Simulation summary

Formula & Symmetry & System & experimental value & Theory & Remark & Result \\
\hline
Ge$_{2}$Sb$_{2}$S$_{5}$ & - & two-dimensional crystal & - & WC & - & electron affinity 4.97 eV \\
CuAu-I Ga$_{0.5}$Al$_{0.5}$As & - & - & - & DFT (LDA) & - & volume 22.4 Å³ per atom \\
Pb5Hf4ZrO15 & Cmm2 & - & - & DFT-PBE & - & volume 14.7 Å³ per atom \\
δ-TiH$_{2}$ & - & - & band gap 0 eV (metallic, no gap) & DFT-PBEsol & - & calculated band gap 0.00 eV \\
LiZnNbO$_{4}$ & P4$_{1}$22, #91 & - & volume 11.09 Å³/atom (diffraction) & DFT-PBEsol & - & volume 11.0 Å³ per atom \\
ordered PtNiGe$_{0.5}$Si$_{0.5}$ & Cm, #8 & on the lattice of Pt2Pd2GeSi & - & DFT-PBEsol & - & density of states within about 0.4 eV of the Fermi level 0.463 states/eV per atom \\
YSc$_{3}$Al$_{3}$N$_{7}$ & R3m, #160 & - & - & PET-OMAD-S (machine-learned potential) & - & volume 10.3 Å³ per atom \\
PtNiSi$_{2}$ & Pmc2$_{1}$, #26 & - & - & DFT (LDA) & - & longest distance from Si to its first shell of neighbours 2.738 Å \\
Pb2RuNbO6 & I4/m & - & - & DFT (LDA) & - & density of states within about 0.4 eV of the Fermi level 0.334 states/eV per atom; spin polarisation near the Fermi level -41.35 %; largest spin moment on one atom 0.517 μB \\
YSc$_{2}$N$_{3}$ & P$\bar{3}$m1, #164 & +1.6% uniaxial strain along [1-100], other dimensions held & - & PET-OMAD-S+D3(BJ) (machine-learned potential) & without LO-TO splitting & highest zone-center phonon frequency 638 cm⁻¹ \\
1T-NbSe2 & P-3m1 & -3% biaxial strain in the (0001) plane & - & GFN1-xTB (tight binding) & - & lowest optical phonon at the zone centre (negative if imaginary) 116.0 cm⁻¹ \\
NaO & P4$_{2}$/mmc, #131 & - & NaO (hexagonal, P-62m): density 2.6 g/cm³ & DFT-PBEsol & - & density 1.968 g/cm³; mean distance to the nearest neighbour 2.144 Å; lattice constant a 4.020 Å; lattice constant c 4.071 Å; mean distance from the Na site to its 4 nearest neighbours 2.253 Å \\